DFT results

| Formula | Symmetry | experiment | Method | Shear modulus [GPa] | Young's modulus [GPa] |
|---|---|---|---|---|---|
| Rb2SiS3 | C2/m | - | r2SCAN+rVV10 | 9 | 24 |
| Ba3Zr2S7 | I4/mmm | Ba3Zr2S7 (P42/mnm): Young's modulus = 69 GPa (nanoindentation of a single crystal) | DFT (r2SCAN) | 34 | 86 |
| Nb2Ru6B | Fm-3m | - | r2SCAN+rVV10 | 146 | 377 |
| SrCu2GeS4 | P3221 | - | r2SCAN+rVV10 | 34 | 87 |
| Mg3ZnO4 | Pmn21 | - | r2SCAN+rVV10 | 47 | 125 |
| Ba4Ta2O9 | P63/m | - | DFT (r2SCAN) | 35 | 91 |
| MgSiSbP | I212121 | - | DFT (r2SCAN) | 29 | 74 |
| PbAl4O7 | Pmn21 | - | DFT (r2SCAN) | 34 | 84 |
| V4BeC2 | Cmcm | - | DFT (r2SCAN) | 138 | 344 |
| CaSn5O11 | Cmcm | - | DFT (r2SCAN) | 59 | 158 |
| NaGaW2O8 | C2/c | - | r2SCAN+U | 58 | 150 |
| AgCuCdSiS4 | I-4 | - | DFT (r2SCAN) | 23 | 63 |